Within DFT (PBEsol), cubic SnP is found to have a DOS near EF (about ±0.2 eV) of 0.322 states/eV per atom.
Ti₂NbN₃ (space group I4/mmm, No. 139) (ε_biax = +1.5% in the (001) plane) was studied in optB88-vdW, where its DOS near EF (about ±0.2 eV) equals 0.463 states/eV per atom.
Within r2SCAN meta-GGA, face-centered cubic Ti is found to have a DOS near EF (about ±0.2 eV) of 1.555 states/eV per atom, a ⟨vF⟩ of 3.516 10⁵ m/s, an isotropic shear modulus μ (Hill approximation) of 39.29 GPa, a Young's modulus (Voigt–Reuss–Hill average) of 105.5 GPa, a total energy relative to the hexagonal close-packed (A3) phase of 71.27 meV atom⁻¹ and a ν (Hill average) of 0.342. Measurements on Ti (alpha, hcp, P63/mmc) find a shear modulus of 44 GPa (commercially pure). Measurements on Ti (hcp, P63/mmc) find a Young's modulus of 116 GPa (293 K) and a Poisson's ratio of 0.34.
MnO (space group P4₂/mmc, No. 131) was studied in DFT (PBE) (remark: not the ground state), where its DOS near EF (about ±0.2 eV) equals 0.513 states/eV per atom, its ⟨vF⟩ equals 2.913 10⁵ m/s, its DOS spin polarization near EF equals 16.85 % and its largest on-site spin moment equals 3.273 μ_B. Experimentally, MnO (Fm-3m) has an ordered moment of 4.892 μB (for Mn, bulk).
Within DFT (PBEsol), InBi (space group P4/nmm) (+2.4% uniaxial strain along [001]) is found to have a DOS near EF (about ±0.2 eV) of 0.253 states/eV per atom, a ⟨vF⟩ of 6.764 10⁵ m/s, an energy difference ΔE with respect to the unstrained lattice of 0.722 meV atom⁻¹ and a longitudinal stress in uniaxial tension (+) or compression (−) of 0.463 GPa.
Mo₃CrN₄ (space group P2/m, No. 10) was studied in LAK (remark: doubtful), where its DOS near EF (about ±0.2 eV) equals 0.380 states/eV per atom, its DOS spin polarization near EF equals -5.68 % and its largest on-site spin moment equals 2.390 μ_B.
Within DFT (PBE), a free-standing 2D crystal of Nb₂CO₂ (under an in-plane biaxial strain of -1%) is found to have a DOS near EF (about ±0.2 eV) of 0.207 states/eV per atom, an energy difference ΔE with respect to the unstrained lattice of 4.122 meV atom⁻¹ and a mean normal membrane stress (tension positive) of -3.903 N/m.
Within DFT-LDA, fcc Co (Fmmm input geometry) is found to have a DOS near EF (about ±0.2 eV) of 1.165 states/eV per atom, a ⟨vF⟩ of 3.669 10⁵ m/s, a DOS spin polarization near EF of -66.08 %, a largest on-site spin moment of 1.601 μ_B and a total energy with respect to the body-centered cubic phase of -117.4 meV atom⁻¹. Experimentally, Co (cubic close-packed (fcc), nanocrystalline, Fm-3m) has an ordered moment of 1.8 μB (film, 21.6 nm, for Co, 300 K, SQUID magnetometry).
Within DFT (PBE), RuTa4 (space group I4/mmm) (at 3 GPa) is found to have a DOS near EF (about ±0.2 eV) of 0.574 states/eV per atom.
Within DFT (PBEsol), LiOsGe₂O₆ (space group Fm-3m, No. 225) is found to have a DOS near EF (about ±0.2 eV) of 0.282 states/eV per atom.
Within DFT (PBE), Zr2CSn MAX phase (space group P63/mmc) (-1.5% biaxial strain in the (0001) plane) is found to have a DOS near EF (about ±0.2 eV) of 0.403 states/eV per atom.
SrPd2Ge2 (space group I4/mmm) (on the lattice of SrNi2Ge2) was studied in r2SCAN meta-GGA, where its DOS near EF (about ±0.2 eV) equals 0.563 states/eV per atom.
Within r2SCAN meta-GGA, ZrW₂MoN₄ (space group P2/m, No. 10) (ε_biax = -3% in the (001) plane) is found to have a DOS near EF (about ±0.2 eV) of 0.391 states/eV per atom.
HgAsSe₂ (space group R-3m, No. 166) was studied in r2SCAN+rVV10, where its DOS near EF (about ±0.2 eV) equals 0.439 states/eV per atom and its ⟨vF⟩ equals 7.662 10⁵ m/s.
NbWO₅ (space group I4mm, No. 107) was studied in vdW-DF, where its DOS near EF (about ±0.2 eV) equals 0.293 states/eV per atom.
VMoTe4 (space group P-6m2) (on the lattice of WMoTe4) was studied in DFT (PBE) (remark: doubtful), where its DOS near EF (about ±0.2 eV) equals 0.175 states/eV per atom and its DOS spin polarization near EF equals -28.23 %.